{"compound": "Ag2HgSiTe4", "space_group": "I-42m", "method": "r2SCAN", "volume per atom [Å³ per atom]": 31.6}
{"compound": "lanthanum iridium oxide La6IrO12", "space_group": "R-3", "method": "PBEsol", "volume per atom [Å³ per atom]": 15.6}
{"compound": "TlSbF4", "space_group": "C2", "system": "(001)-plane biaxial strain: -2%", "method": "MACE-MPA-0 (machine-learned potential)", "volume per atom [Å³ per atom]": 22.7, "observed": "unstrained TlSbF4 (P21/c): volume 18.04 Å³/atom (diffraction)"}
{"compound": "MgLi2SiTe4", "space_group": "I-42m", "system": "uniaxial strain ε = +1% along [100]", "method": "PBEsol", "volume per atom [Å³ per atom]": 29.6}
{"compound": "Ag-Ni compound AgNi5", "space_group": "Pmmm", "method": "HSEsol", "remark": "doubtful: the cell isn't fully relaxed", "volume per atom [Å³ per atom]": 12.1}
{"compound": "cesium potassium mercury oxide CsKHgO2", "space_group": "I4mm", "method": "HSE06", "volume per atom [Å³ per atom]": 26.1}
{"compound": "half-Heusler LiInGe", "space_group": "F-43m", "method": "LDA", "volume per atom [Å³ per atom]": 19.9}
{"compound": "KNa2SbO4", "space_group": "I-42m", "method": "HSE06", "volume per atom [Å³ per atom]": 16.7}
{"compound": "chalcopyrite cadmium tin arsenide", "system": "(100)-plane biaxial strain: -0.5%", "method": "HISS", "volume per atom [Å³ per atom]": 27.7}
{"compound": "SrBiAsO6", "space_group": "P312", "method": "PBEsol", "volume per atom [Å³ per atom]": 14.3}
{"compound": "B19 VPt", "method": "vdW-DF", "volume per atom [Å³ per atom]": 14.8, "observed": "VPt (P4/mmm): volume 14.08 Å³/atom (diffraction)"}
{"compound": "Ag-In compound AgIn5", "space_group": "P4/mmm", "method": "MACE-MPA-0 (machine-learned potential)", "volume per atom [Å³ per atom]": 25.3}
{"compound": "strontium titanium gallium nitride Sr2TiGaN", "space_group": "P4/mmm", "method": "PBEsol", "volume per atom [Å³ per atom]": 22.7}
{"compound": "Hg2Cd2Se3Te", "space_group": "Pm", "system": "(100)-plane biaxial strain: -1.5%", "method": "PBEsol", "volume per atom [Å³ per atom]": 29.4}
{"compound": "wurtzite ZnO", "space_group": "P63mc", "system": "-1.2% biaxial strain in the (10-10) plane", "method": "HSE06", "volume per atom [Å³ per atom]": 11.8, "observed": "unstrained ZnO (P63mc): volume 11.80 Å³/atom (diffraction)"}
{"compound": "sodium calcium magnesium arsenide Na2CaMgAs2", "space_group": "P-4m2", "method": "PBEsol", "volume per atom [Å³ per atom]": 25.7}
{"compound": "Ti-Au compound TiAu3", "space_group": "Pm-3m", "method": "PBEsol", "volume per atom [Å³ per atom]": 17.0}
{"compound": "ordered PbGe0.5Sn0.5", "space_group": "R-3m", "method": "PET-MAD-S 1.6 (machine-learned potential)", "volume per atom [Å³ per atom]": 35.3}
{"compound": "Mg-Ti-Au compound MgTi2Au3", "space_group": "P4/mmm", "method": "r²SCAN+rVV10", "volume per atom [Å³ per atom]": 16.9}
{"compound": "LiHfNO", "space_group": "P-6m2", "method": "MACE-MPA-0 (machine-learned potential)", "volume per atom [Å³ per atom]": 12.0}
{"compound": "Mo4InC2As", "space_group": "P-6m2", "method": "HSE06", "volume per atom [Å³ per atom]": 13.8}
{"compound": "TiReSn2S8", "space_group": "C2/m", "method": "HSEsol+SOC", "volume per atom [Å³ per atom]": 21.2}
{"compound": "Fe-Co-Ni compound Fe3Co2Ni", "space_group": "P2/m", "method": "r2SCAN", "remark": "doubtful: it relaxed to a cell whose proportions differ from the given one's by over 8%", "volume per atom [Å³ per atom]": 11.4}
{"compound": "In3NAs2", "space_group": "P3m1", "method": "r2SCAN", "volume per atom [Å³ per atom]": 23.9}
{"compound": "Mg-In-Sc-Cu compound Mg2InSc3Cu6", "space_group": "Immm", "method": "HSE06", "volume per atom [Å³ per atom]": 16.5}
{"compound": "Mg3HgSe2Te2", "space_group": "P3m1", "method": "HSE12", "volume per atom [Å³ per atom]": 30.3}
{"compound": "Ti-Ru-Cu compound Ti4Ru3Cu", "space_group": "Pmmm", "method": "PET-OMat-S (machine-learned potential)", "volume per atom [Å³ per atom]": 14.6}
{"compound": "MgBr2 (magnesium bromide)", "space_group": "I-42d", "method": "PET-OMat-S (machine-learned potential)", "volume per atom [Å³ per atom]": 37.8}
{"compound": "Cu-Al compound Cu3Al5", "space_group": "Amm2", "method": "PBEsol", "volume per atom [Å³ per atom]": 14.1}
{"compound": "HfNbSe2Te2", "space_group": "P-3m1", "method": "SCAN+rVV10", "volume per atom [Å³ per atom]": 25.9}
{"compound": "CdZnSSe", "space_group": "R3m", "method": "MACE-MPA-0 (machine-learned potential)", "volume per atom [Å³ per atom]": 24.9}
{"compound": "Ta-Sn-Pb compound Ta9Sn2Pb", "space_group": "C2/m", "method": "LDA", "volume per atom [Å³ per atom]": 18.0}